Simulation summary

Co3Ga3Al4 (Im-3m, No. 229)
functional: DFT (PBE)
cell volume per atom: 15.0 Å^3/atom

GaP (P-6m2, No. 187)
functional: DFT (PBE)
electronic density of states near the Fermi level (within about 0.2 eV): 0.402 states/eV per atom
average band velocity magnitude at EF: 10.31 10⁵ m/s
Voigt–Reuss–Hill shear modulus: 26.58 GPa
Hill Young's modulus EH: 70.64 GPa
energy relative to zinc blende: 523.1 meV/atom
Poisson's ratio (Hill): 0.329
experiment: GaP (F-43m): shear modulus = 56.5 GPa; GaP (zincblende, F-43m): Young's modulus = 142.9 GPa (isotropic polycrystal average), Poisson's ratio = 0.307

LiPdGa2 (Fm-3m, No. 225), under an applied pressure of 10 GPa
functional: DFT-LDA
cell volume per atom: 12.7 Å^3/atom
experiment: LiPdGa2 (Fm-3m) at ambient pressure: volume = 13.87 Å³/atom (diffraction)

rock-salt SrSe (Fm-3m, No. 225)
functional: DFT (r2SCAN)
orientationally averaged effective hole mass (harmonic average): 0.472 mₑ

alpha-GaN
functional: DFT (r2SCAN)
C33: 400.8 GPa
C44: 98.01 GPa
Poisson's ratio (Hill): 0.257
Vickers hardness (empirical model): 17.26 GPa
polycrystalline P-wave velocity: 7.560 km s⁻¹
S-wave velocity of the polycrystalline material: 4.324 km s⁻¹
experiment: C33 = 398 GPa (wurtzite), C44 = 105 GPa (single crystal, 300 K), Poisson's ratio = 0.183 (298 K), nanoindentation hardness = 15.5 GPa (wurtzite, 300 K), longitudinal speed of sound = 7.8 km/s (from the single-crystal elastic constants), transverse speed of sound = 4.444 km/s (single crystal, average of measured single-crystal elastic constants)

Co (Fm-3m, No. 225)
functional: DFT (PBEsol)
cell volume per atom: 10.5 Å^3/atom
experiment: volume = 11.17 Å³/atom (diffraction)

HfCr (P-6m2, No. 187)
functional: PW91
calculated E_gap: 0.00 eV

BaIn2 (P4/nmm, No. 129), [110] axis strained uniaxially by -3%
functional: PET-OMAD-S (machine-learned potential)
wavenumber of the lowest-lying optical phonon at the Brillouin zone centre (negative if imaginary): 46.66 cm^-1

NaLaSn2O6 (Imm2, No. 44)
functional: DFT (PBEsol)
cell volume per atom: 12.9 Å^3/atom

hexagonal InGaO3 (P63/mmc, No. 194)
functional: DFT (PBEsol)
cell volume per atom: 11.6 Å^3/atom
experiment: volume = 11.42 Å³/atom (diffraction)

TlAlF4 (I4/mcm, No. 140)
functional: PET-MAD-S 1.6 (machine-learned potential)
cell volume per atom: 13.7 Å^3/atom
experiment: volume = 14.11 Å³/atom (diffraction)

InAl3O6 (Cm, No. 8), under biaxial strain of -1% in the (001) plane
functional: HSE06@PBE
calculated E_gap: 4.83 eV

LaYAl2O6 (R32, No. 155), [0001] axis strained uniaxially by +2%
functional: DFT (r2SCAN)
cell volume per atom: 10.7 Å^3/atom

fluorite-type YH2
functional: PET-MAD-S 1.6 (machine-learned potential)
polycrystalline P-wave velocity: 5.607 km s⁻¹
S-wave velocity of the polycrystalline material: 3.329 km s⁻¹
Debye temperature from elastic constants: 481.9 K
experiment: Debye temperature = 537 K

SiGeN2O (P21, No. 4)
functional: DFT (PBEsol)
calculated E_gap: 3.67 eV

HfSTe, sheet
functional: revPBE
E_vac − E_VBM: 5.23 eV